Computed values

Co$_2$MnGe [Fm$\bar{3}$m] by DFT (r2SCAN) → spin moment of Co 1.04 μB, spin moment of Mn 3.17 μB [observed: ordered moment = 0.93 μB (for Co, XMCD), ordered moment = 3.25 μB (for Mn, XMCD)]
CoFe2O4 [Imma] by rev-vdW-DF2 → spin moment of Co 2.35 μB, spin moment of Fe 3.44 μB
CoTiO$_3$ [R$\bar{3}$] by optB86b-vdW → spin moment of Co 2.41 μB [observed: ordered moment = 3.08 μB (ilmenite, for Co, 1.5 K, neutron powder diffraction)]
Co2B [I4/mcm] by revPBE → spin moment of Co 1.15 μB [observed: ordered moment = 0.764 μB (for Co, saturation magnetization)]
Heusler Co$_2$TiAl [Fm$\bar{3}$m] by revTPSS → spin moment of Co 0.65 μB [observed: ordered moment = 0.35 μB (for Co)]
Co2VGa [Fm-3m] by r²SCAN+D4 → spin moment of Co 1.11 μB, spin moment of V 0.01 μB
CoPS3 [C2/m] by LAK → spin moment of Co 2.55 μB [observed: ordered moment = 3.36 μB (monoclinic layered, single crystal, for Co, 4 K, single-crystal neutron diffraction)]
L12-ordered CoPt$_3$ by DFT-PBEsol → spin moment of Co 1.92 μB, spin moment of Pt 0.31 μB [observed: ordered moment = 1.64 μB (Cu3Au type, for Co, atomically ordered), ordered moment = 0.26 μB (L1_2 ordered, for Pt, bulk, chemically ordered, polarized neutron scattering)]
CoGa$_3$ [P4$_2$/mnm] by BLYP → spin moment of Co 0.00 μB
C15 TaCo2 [Fd-3m] by DFT (r2SCAN) → spin moment of Co 1.52 μB
spinel Co$_3$O$_4$ by revPBE → spin moment of Co 2.18 μB [observed: ordered moment = 3.26 μB (spinel, powder, for Co, 4.2 K, neutron diffraction)]
Co$_2$Al$_5$ [P6$_3$/mmc] by rev-vdW-DF2 → spin moment of Co 0.00 μB
Co3Al2Si3O12 [Ia-3d] by PBE+U → spin moment of Co 2.65 μB
CoBr$_2$ [P$\bar{3}$m1] by DFT (LDA) → spin moment of Co 1.55 μB [observed: ordered moment = 2.8 μB (hexagonal, for Co, neutron diffraction)]
trirutile CoSb$_2$O$_6$ by rev-vdW-DF2 → spin moment of Co 2.48 μB [observed: ordered moment = 3.3 μB (for Co, give or take 0.2, extrapolated to 0 K, by neutron diffraction)]
LuCoC$_2$ [Amm2] by RPBE → spin moment of Co 0.00 μB